DFT results

monoclinic HfO2 (0 0 1) surface, 7.9 Å film
functional: GGA-PBEsol
remark: doubtful: a label or description may not fit the structure that was computed
ionization potential: 7.23 eV

TiAg (1 0 0) surface (P4/nmm), 7.1 Å film
functional: DFT-LDA
mean distance to the nearest neighbour: 2.696 Å
distance between the film's outermost nuclei: 5.647 Å
shortest distance between two atoms: 2.548 Å

Ta2Nb4C3N3 (P3m1), Si_C (site 3 of 3), 16.7% Si
functional: GGA-PBE
density of states within about 0.4 eV of the Fermi level: 0.429 states/eV per atom

Hf3Ti2N5 (1 0 0) surface (C2/m), 4.5 Å film
functional: GGA-PBE
density of states within about 0.2 eV of the Fermi level: 0.520 states/eV per atom

B1 YSb (1 1 0) surface, 6.5 Å film
functional: optB88-vdW
density of states within about 0.2 eV of the Fermi level: 0.444 states/eV per atom

thortveitite-type Mn2V2O7 (1 1 0) surface, 5.1 Å film
functional: PBE+U
electron affinity: 4.29 eV
expt.: Mn2V2O7 (phase not stated): electron affinity 3.9 eV (intrinsically n-doped film, UPS and optical gap)

Zr3WRu2Si3 (Amm2)
functional: PET-OMat-S (machine-learned potential)
bulk modulus: 183 GPa

Ni2RuAl3 (P-3m1)
functional: r2SCAN meta-GGA
remark: doubtful: it includes the strain energy of another functional's geometry
energy of mixing from RuAl and NiAl in the Pm-3m structure: 0.035 meV/atom

orthorhombic OsB2
functional: GGA-PBE
lattice constant a: 2.889 Å
lattice constant b: 4.704 Å
lattice constant c: 4.093 Å
expt.: a = 2.873 Å (powder XRD, on the paper's own axes)

CsKF2 (P4/mmm)
functional: RPBE
remark: doubtful: it includes the strain energy of another functional's geometry
formation energy: -2.52 eV per atom

Al2CS (11-20) surface (P3m1), 5.2 Å film
functional: GGA-PBE
surface energy: 1.22 J/m²

AlIn2Ga3P6 (Cm)
functional: HSE06@PBE
computed band gap: 2.09 eV